Q: What does DFT-PBE give for VTaZrSc (Pmm2, #25)?
A: The volume is 19.2 Å³/atom.

Q: What does DFT-PBEsol give for Cd2Zn3S5 (R3m) (+2.4% biaxial strain in the (0001) plane)?
A: The lattice constant a is 4.000 Å, the lattice constant c is 47.67 Å, the density is 4.384 g/cm³, the mean distance to the nearest neighbour is 2.372 Å, the shortest distance from S to its first shell of neighbours is 2.316 Å and the longest distance from S to its first shell of neighbours is 2.523 Å.

Task: estimate the HSE03 result for Au2InAs2P (P3m1, #156).
Answer: computed band gap 0.00 eV

Task: estimate the PET-OMat-S (machine-learned potential) result for Li2GaAlGe2 (Ima2).
Answer: bulk modulus 61 GPa

Q: What does rigid-ion Morse (force field) give for MgZn3O4 (Amm2) (-1.2% biaxial strain in the (010) plane)?
A: The volume is 12.1 Å³/atom.

Task: estimate the DFT (LDA) result for Al4TeSeS2 (P3m1, #156).
Answer: shear modulus (Hill average) 19.91 GPa, Young's modulus (Hill average) 49.64 GPa, elastic constant C11 101.4 GPa, elastic constant C12 26.76 GPa and elastic constant C13 11.47 GPa

Task: estimate the PBE+U result for Rb2Mn2CoO4 (C2/c).
Answer: largest spin moment on one atom 4.500 μB

Q: What does MEAM (force field) give for CoFe2Mn (R-3m, #166) (-1% uniaxial strain along [11-20])?
A: The energy relative to the unstrained cell is 0.587 meV/atom and the uniaxial stress, positive in tension is -1.655 GPa.

Task: estimate the DFT-HSE06 result for ordered In0.875Ga0.125N (P3m1, #156).
Answer: computed band gap 0.85 eV

Task: estimate the SevenNet-0 (machine-learned potential) result for Sc3C2Cl (P-3m1, #164).
Answer: volume 14.6 Å³/atom

Q: What does DFT-PBEsol give for wurtzite GaP (P6_3mc, #186)?
A: The lowest optical phonon at the zone centre (negative if imaginary) is 74.58 cm⁻¹.

Q: What does PET-OMat-S (machine-learned potential) give for a 2D sheet of HfTaSe2S2?
A: The formation energy is -1.17 eV/atom.

Q: What does PET-OMAD-S (machine-learned potential) give for Sn2Si3CGe4 (R3m, #160) (at 4 GPa)?
A: The volume is 20.4 Å³/atom.

Q: What does PET-OMat-S (machine-learned potential) give for ordered Zr0.25Ti0.75Si2 (C222, #21) (+1% uniaxial strain along [100])?
A: The energy relative to the unstrained cell is 1.039 meV/atom and the uniaxial stress, positive in tension is 2.213 GPa.

Task: estimate the AM05 result for CdPbSe2 (Cm, #8).
Answer: hole mass (harmonic mean over directions) 0.726 m_e

Task: estimate the AM05 result for ScYSi2O7 (C2/m, #12) (C2 order with 67% unlike pairs) (remark: doubtful: it includes the strain energy of another functional's geometry).
Answer: formation energy -3.19 eV/atom

As measured, unstrained ZnCO3 (R-3c) has a static permittivity of 9.58 (powder, coaxial line at 900 MHz).
Task: estimate the DFT-r2SCAN result for smithsonite (ZnCO3) (R-3c, #167) (-0.8% biaxial strain in the (0001) plane).
Answer: static dielectric constant 9.4

Q: What does PET-OMat-S (machine-learned potential) give for rock-salt LaSe (at 1.5 GPa) (remark: without LO-TO splitting)?
A: The highest zone-center phonon frequency is 182 cm-1.

When unstrained Cd0.8Hg0.2Te (alloy, F-43m) is measured, the band gap is 1.05 eV (300 K, optical transmission).
Task: estimate the r²SCANh result for ordered Cd0.8Hg0.2Te (R3m, #160) (+1.6% biaxial strain in the (0001) plane).
Answer: computed smallest direct gap 0.913 eV

Q: What does r²SCAN+SOC give for SiGe (P63/mmc) (remark: doubtful: it includes the strain energy of another functional's geometry)?
A: The energy relative to the P21 structure is 457.1 meV/atom.

Q: What does PET-MAD-S 1.6 (machine-learned potential) give for ordered InSb0.8As0.2 (R3m, #160)?
A: The elastic constant C44 is 19.09 GPa.

Q: What does DFT-PBE give for Ga3Al3P5Sb (P3m1)?
A: The volume is 22.2 Å³/atom.

Task: estimate the DFT-r2SCAN result for Pb3S2Se (I4/mmm, #139).
Answer: computed smallest direct gap 0.621 eV

Q: What does r²SCAN+rVV10 give for Ga2In4P3Sb3 (P3m1, #156) (remark: doubtful: it includes the strain energy of another functional's geometry)?
A: The formation energy is -0.25 eV/atom.

Q: What does PET-OMAD-S (machine-learned potential) give for Sn2Cu3Ag3 (Pm, #6) (-3% biaxial strain in the (001) plane)?
A: The volume is 15.8 Å³/atom.

Q: What does PET-OMat-S (machine-learned potential) give for CoRh (P3m1, #156) (remark: not the ground state)?
A: The lowest optical phonon at the zone centre (negative if imaginary) is 90.12 cm⁻¹.

In the lab, unstrained ZnS (8-layer polytype, P63mc) shows a volume of 19.71 Å³/atom (diffraction).
Task: estimate the PET-OMat-S (machine-learned potential) result for 8H-ZnS (+2.4% biaxial strain in the (0001) plane).
Answer: volume 20.9 Å³/atom

Task: estimate the DFT-r2SCAN result for LaGd3O6 (Pm) (remark: doubtful).
Answer: mean electron effective mass 2.12 m_e

Task: estimate the DFT-PBEsol result for Cd6Se5Te (Cm, #8) (+1.6% biaxial strain in the (100) plane, other dimensions held).
Answer: mean electron effective mass 0.06 m_e

Task: estimate the DFT-PBE result for Co6FeMn (P4/mmm, #123).
Answer: volume 11.1 Å³/atom

Q: What does HSE06@PBE give for ordered CdS0.5Se0.5 (P3m1, #156)?
A: The computed band gap is 1.48 eV.

Experimentally, CoFe (Pm-3m) has a volume of 11.66 Å³/atom (diffraction).
Q: What does PET-OMat-S (machine-learned potential) give for CsCl-type CoFe?
A: The volume is 11.5 Å³/atom.